Simulation summary

ordered Ge₀.₁₂₅Si₀.₈₇₅ [Amm2]
functional: PBE0
computed smallest direct gap: 2.077 eV

WGe₂SiO₈ [Cmm2]
functional: GGA-PBEsol
bulk modulus: 192 GPa

AlBNAs [P-6m2], at 1.5 gigapascals
functional: PBE+D3
lowest optical phonon at the zone centre (negative if imaginary): 39.71 cm⁻¹

HfSnO₄ [Cmmm]
functional: MACE-MPA-0+D3(BJ) (machine-learned potential)
formation energy: -2.8 eV/atom

WTe₂ (tungsten ditelluride), 2D slab, -1% in-plane biaxial strain
functional: GGA-PBE
electron affinity: 3.5 eV

ordered Sc₀.₅In₀.₅N [R-3m], at 2 gigapascals
functional: rev-vdW-DF2
volume: 12 Å³/atom

ZrWTaC₃ [P3m1], same cell size and shape as TiWTaC₃
functional: GGA-PBEsol
density of states within about 0.2 eV of the Fermi level: 0.313 states/eV per atom

Pt₃Ni₂Ge₂Si₃ [Cmmm]
functional: r²SCAN+rVV10
volume: 15 Å³/atom

Nb₃Mo [Fm-3m]
functional: MACE-MPA-0 (machine-learned potential)
lowest optical phonon at the zone centre (negative if imaginary): 174.6 cm⁻¹

TaNbCN [P3m1]
functional: LDA (VWN)
density of states within about 0.2 eV of the Fermi level: 0.610 states/eV per atom
mean Fermi velocity: 3.761 10⁵ m/s

TaW3 [Pm-3n]
functional: EAM (force field)
lowest optical phonon at the zone centre (negative if imaginary): 103.9 cm⁻¹

Ga2AlP2As [P3m1]
functional: GGA-PBE
volume: 22 Å³/atom

ordered Cd₀.₁₂₅Zn₀.₈₇₅Te [R3m]
functional: GGA-PBE
electron effective mass: 0.07 m_e

Nb₆PtPd [P4/mmm], biaxially strained by -1% in the (110) plane
functional: PET-OMAD-S (machine-learned potential)
volume: 17 Å³/atom

face-centered cubic tantalum
functional: LDA
volume: 18 Å³/atom
observed: Ta (P-421m): volume 18.44 Å³/atom (295 K, diffraction)

K2TaNbO6 [R3m]
functional: LDA
volume: 12 Å³/atom

1T-tin diselenide
functional: LDA (VWN)
computed band gap: 0.2 eV
observed: band gap 1.0 eV (CdI2 type (C6), indirect)

Pt₃NiAl₄ [R3], biaxially strained by -2.4% in the (0001) plane
functional: GGA-PBEsol
remark: doubtful
density of states within about 0.2 eV of the Fermi level: 0.184 states/eV per atom

IrPtGeSi [Pm], +0.5% biaxial strain in the (010) plane
functional: GGA-PBE
volume: 16 Å³/atom

HgCdSeTe [R3m]
functional: Stillinger-Weber (force field)
bulk modulus: 47 GPa

LuCuAsI [P3m1]
functional: HSE
computed smallest direct gap: 2.185 eV

antifluorite magnesium plumbide, -2% [110] uniaxial strain
functional: GGA-PBEsol
lowest optical phonon at the zone centre (negative if imaginary): 170.9 cm⁻¹

Zn2CdGa2GeO8 [Cm], -1.5% uniaxial strain along [010], other dimensions held
functional: GGA-PBE
electron effective mass: 0.17 m_e

Zn2SiO4 [I-42d], +1.2% uniaxial strain along [001]
functional: GGA-PBEsol
hole mass (harmonic mean over directions): 3.106 m_e
energy relative to the unstrained cell: 0.383 meV/atom
uniaxial stress, positive in tension: 0.958 GPa